Computed values

r2SCAN run on tetragonal uranium nitride chloride in P4/nmm, +1% [001] uniaxial strain (remark: doubtful) finished: D(E) averaged from about 0.2 eV below to about 0.2 eV above E_F = 0.511 states/eV per atom, spin polarization P close to the Fermi level = 100 %
HSE06 run on monoclinic Mg2SiGeP2As2 in C2, C2 site ordering, fraction of unlike pairs = 50% finished: formation energy = -0.40 eV/atom
LDA run on trigonal Zr3NbMg2C2 in P-3m1, P3m1 site ordering, fraction of unlike pairs = 0% (remark: doubtful: it includes the strain energy of another functional's geometry) finished: formation energy = -0.42 eV/atom
HSE06 run on tetragonal Ag2LaYS4 in I-4m2 finished: formation energy = -1.51 eV/atom
PBEsol run on MoRuIrO6 in P-3m1, at 4 GPa (remark: doubtful: differences from other cells or methods may come from unequal k-meshes, smearings or other settings) finished: largest local spin magnetic moment μ_spin = 1.122 μ_B
rMS-RPBEl run on orthorhombic MnAuNiAl in Pmmm (remark: not the ground state; doubtful: it includes the strain energy of another functional's geometry) finished: formation energy = -0.36 eV/atom
GFN1-xTB (tight binding) run on tetragonal Nb8Pb in I4/mmm finished: Hill-averaged shear modulus G_H = 36.62 GPa, Young's modulus (Voigt–Reuss–Hill average) = 96.48 GPa, elastic stiffness constant C11 = 118.5 GPa, elastic stiffness constant C12 = 74.48 GPa, elastic stiffness constant C13 = 69.61 GPa, elastic stiffness constant C33 = 128.7 GPa
HSE06 run on orthorhombic Hf2Zr4FeSn2 in Amm2 finished: D(E) averaged from about 0.2 eV below to about 0.2 eV above E_F = 0.663 states/eV per atom
SevenNet-0 (machine-learned potential) run on trigonal GaSnO3 in P-31m finished: cell volume per atom = 15.3 Å³/atom
r2SCAN-L run on LaHfP2 in R-3m finished: cell volume per atom = 21.9 Å³/atom
PBEsol run on monoclinic Na4Co7O16 in P21 finished: bulk modulus K = 116 GPa
PBEsol run on hexagonal Ti2TaCu6 in P6/mmm finished: cell volume per atom = 13.0 Å³/atom
LDA run on Fe2B in I4/mcm, spins 120° spiral finished: D(E) averaged from about 0.4 eV below to about 0.4 eV above E_F = 1.324 states/eV per atom, largest local spin magnetic moment μ_spin = 0.822 μ_B, energy relative to the FM-initialized state = 54.86 meV per Fe atom [expt.: Fe2B (tetragonal CuAl2-type, I4/mcm): ordered moment 1.9 μB (for Fe)]
MACE-MPA-0 (machine-learned potential) run on monoclinic Zr4AsSe5 in C2/m, under biaxial strain of -2.4% in the (001) plane finished: cell volume per atom = 23.2 Å³/atom
PBEsol+SOC run on SnTe in I4/mmm (remark: doubtful: it includes the strain energy of another functional's geometry) finished: formation energy = -0.20 eV/atom [expt.: SnTe (Fm-3m): formation enthalpy -60.67 kJ/mol, or -0.3144 eV/atom (298 K, mass spectrometry of the vapour)]
r2SCAN run on rhombohedral Zr5Ga2C3 in R-3m finished: cell volume per atom = 16.3 Å³/atom
r2SCAN+rVV10 run on hexagonal ScTiCu in P-62m finished: calculated band gap E_g = 0.00 eV
PET-OMat-S (machine-learned potential) run on rhombohedral tricobalt carbide in R-3c finished: formation energy = 0.12 eV/atom [expt.: Co3C (Pnma): formation enthalpy 16.511 kJ/mol (298 K)]
PBEsol+D3(BJ) run on monoclinic Si3CO8 in C2 finished: calculated band gap E_g = 6.15 eV
WC run on rhombohedral GdKSe2 in R-3m, at the lattice parameters of GdTlSe2 finished: calculated band gap E_g = 1.31 eV
PBEsol run on tetragonal MgTiRh4Zn2 in I-4m2 finished: D(E) averaged from about 0.4 eV below to about 0.4 eV above E_F = 0.413 states/eV per atom, Hill-averaged shear modulus G_H = 83.09 GPa, Young's modulus (Voigt–Reuss–Hill average) = 217.2 GPa, highest phonon frequency at q = 0 for the cell used in the calculation = 351.9 cm^-1, ΔE relative to the P4/mmm ordered structure (100% unlike pairs) = 11.67 meV/atom, Poisson's ratio (Hill) = 0.307
HSE12s run on rhombohedral Cd2SSe in R-3m finished: calculated band gap E_g = 0.74 eV
EAM (force field) run on orthorhombic Ti5Mg3 in Cmmm (remark: without LO-TO splitting) finished: highest-frequency Γ mode without LO–TO splitting = 364 cm^-1
GW (G0W0@HSE06) run on tetragonal NaAlSe2 in I-42d, at the lattice parameters of AgAlSe2 finished: calculated band gap E_g = 5.12 eV